With PBE+D3(BJ), we obtain for a sheet of SnSeS (P1) (1 layer) a hole effective mass (harmonic mean over directions) of 0.470 m_0.
Calculations on Ba4SiGe3O12 (P1) with vdW-DF-cx (remark: doubtful: it includes the strain energy of another functional's geometry) yield a ΔE_mix vs. P212121 BaGeO3 and P212121 BaSiO3 of 2.372 meV atom⁻¹.
With HSE06@PBE, we obtain for a two-dimensional crystal of CdGeI4 (Pm, No. 6) (1 layer) a conduction band minimum below the vacuum level of 3.6 eV.
With r²SCAN, we obtain for the (010) surface plane of marcasite-type osmium diphosphide (8.8 Å film) a surface formation energy of 2.0 J/m².
With r²SCAN, we obtain for a sheet of Bi4Sb2Te9 a conduction band minimum below the vacuum level of 4.4 eV.
With LDA, we obtain for the (100) surface of α-cristobalite-like CO2 (P41212) (8.0 Å film) a surface formation energy of 0.6 J/m².
Calculations on pyrite-type palladium diselenide with LDA (remark: doubtful: it includes the strain energy of another functional's geometry) yield an E_f of -0.2 eV atom⁻¹.
With PBE+D3(BJ), we obtain for a two-dimensional crystal of zinc chloride (R-3m, No. 166) (1 layer) a conduction band minimum below the vacuum level of 3.2 eV.
With PBEsol, we obtain for SnNi3 (P63/mmc, No. 194) a unit-cell parameter a of 5.230 Å, a c-axis lattice parameter of 4.195 Å, a theoretical density of 9.851 g/cc, a mean nearest-neighbor separation of 2.531 Å and a minimum interatomic distance of 2.503 Å. Experiment gives SnNi3 (P63/mmc) a = 5.286, c = 4.243 Å (DO19 (r)).
Calculations on Ga2InAlO6 (R3, No. 146) with PBEsol yield an E_f of -2.1 eV atom⁻¹.
Calculations on Cu2SeBr (R3m, No. 160) with r²SCAN yield an electronic DOS in a window of about ±0.4 eV centered on the Fermi energy of 0.536 states/eV per atom.
Calculations on tetragonal platinum(II) sulfide with vdW-DF2 yield an elastic constant C44 of 25.24 GPa, a VRH Poisson's ratio of 0.370, a vL (polycrystal) of 4.023 km/s, a shear sound speed (polycrystalline) of 1.827 km/s and an elastic-constant Debye temperature TD of 222.4 K.
Calculations on an In_{Ge} center in Si3GeC4 (P-43m, No. 215) (1 in 4) with PBE (remark: doubtful) yield an energy of substitution of 2.9 eV.
With r²SCAN, we obtain for a Pb_{P} center (site 3 of 3) in Nb3TaP4 (C2, No. 5) (1 in 16) an energy of substitution of 4.7 eV.
Calculations on LiNaSi4N6 (Cm, No. 8) with PBEsol yield a vL (polycrystal) of 10.39 km/s, a shear sound speed (polycrystalline) of 6.181 km/s and an elastic-constant Debye temperature TD of 938.1 K.
With LDA, we obtain for a two-dimensional crystal of α-germanium selenide (Pnma, No. 62) (4 layers) a calculated bandgap of 0.8 eV. Measurements on GeSe (Pnma) find a band gap of 1.26 eV (nanostructure, 4 layers, diffuse reflectance).